Calculated properties

formula, space group, theory, remark, result, experiment
rhombohedral LuCo3 intermetallic, "R-3m, #166", MS2, in its own antiferromagnetic order, net moment 0.00 μB/atom, -
RbTiO(PO4), Pna21, revPBE, -, lattice constant a 13.276 Å; lattice constant b 6.665 Å; lattice constant c 10.752 Å, "a = 12.995, b = 6.518, c = 10.582 Å (diffraction, on the paper's own axes)"
Na2Ga2GeS6, Fdd2, r²SCANh, -, lattice constant a 12.573 Å; lattice constant b 22.635 Å; lattice constant c 7.323 Å, "a = 12.405, b = 22.73, c = 7.274 Å (single crystal, 293 K, single-crystal X-ray diffraction, on the paper's own axes)"
hexagonal CuH (copper(I) hydride), "P6_3mc, #186", PBE0, -, energy of formation 0.04 eV/atom, formation enthalpy = 5.1 kcal/mol (298 K)
CsCl-type YMg, -, r²SCAN0, -, isotropic shear modulus 27.9 GPa; isotropic Young's modulus 69.7 GPa; isotropic Poisson's ratio 0.248; elastic constant C11 61.8 GPa; elastic constant C12 38.3 GPa; elastic constant C13 38.3 GPa, "shear modulus = 26.8 GPa (Voigt average from measured stiffnesses), C11 = 53.3 GPa, C12 = 36.4 GPa"
zinc-blende mercuric selenide, "F-43m, #216", r²SCAN-L, -, lattice constant a 6.237 Å, a = 6.08 Å
K6Yb3P5S20, C2/c, RPBE, -, energy of formation -0.94 eV/atom, -
YAl2, Fd-3m, rev-vdW-DF2, -, volume 20.1 Å³/atom, -
triclinic NaCaB5O6(OH)6·5H2O, "P-1, #2", vdW-DF2, -, elastic constant C33 62.0 GPa; elastic constant C44 17.7 GPa; elastic constant C66 12.6 GPa, -
tetragonal EuSe2 (europium diselenide), "I4/mcm, #140", r²SCAN+D3, -, spin moment of Eu 6.79 μB, -
orthorhombic Fe7C3, "Pnma, #62", BLYP, -, spin moment of Fe 1.90 μB, -
wolframite-type MnMoO4, P2/c, r²SCAN0, -, energy of formation -2.17 eV/atom, "MnMoO4 (monoclinic, C2/m): formation enthalpy = -1191.6 kJ/mol (298 K)"
rutile ferrous fluoride, -, RPBE, -, isotropic shear modulus 29.5 GPa; isotropic Young's modulus 78.9 GPa; isotropic Poisson's ratio 0.337; elastic constant C11 102 GPa; elastic constant C12 70.6 GPa; elastic constant C13 65.4 GPa, "C11 = 121.1 GPa (298 K), C12 = 98.72 GPa (1.5 K), C13 = 88.81 GPa (298 K)"
tetragonal rubidium lead bromide RbPb2Br5, "I4/mcm, #140", r²SCAN+D4, -, energy of formation -1.33 eV/atom, -
NbSbO4, Pna21, DFT-LDA, -, static permittivity 61.8, -
bismite (bismuth trioxide), -, r²SCAN0, -, computed band gap 4.56 eV, "band gap = 2.85 eV (α, monoclinic)"
Zn2Te3O8, C2/c, B3LYP, it relaxed far from the starting structure, lattice constant a 14.060 Å; lattice constant b 5.134 Å; lattice constant c 12.284 Å; cell angle β 101.33 degrees, "a = 12.681, b = 5.2, c = 11.786 Å (single crystal, single-crystal X-ray diffraction, on the paper's own axes)"
β-ferrous sulphate, -, DFT (PBE), -, spin moment of Fe 3.30 μB, "FeSO4 (CrVO4 type, Cmcm): ordered moment = 4.1 μB (for Fe)"
B2 CuZn, -, r2SCAN meta-GGA, -, energy of formation -0.11 eV/atom, formation enthalpy = -0.12 eV/atom
cubic KI (potassium iodide), "Fm-3m, #225", BEEF-vdW, -, volume 47.5 Å³/atom, volume = 43.78 Å³/atom (diffraction)
trigonal europium magnesium antimonide EuMg2Sb2, "P-3m1, #164", RPBE, -, energy of formation -0.74 eV/atom, -
AgTe, Pnma, r2SCAN meta-GGA, -, volume 26.8 Å³/atom, volume = 25.74 Å³/atom (diffraction)
orthorhombic BaZn2As2, -, BLYP, -, volume 25.6 Å³/atom, volume = 23.19 Å³/atom (diffraction)
Heusler Ru2TiSi, -, r2SCAN meta-GGA, -, lattice constant a 5.968 Å, "a = 5.96 Å (L2_1, powder, XRD Rietveld refinement)"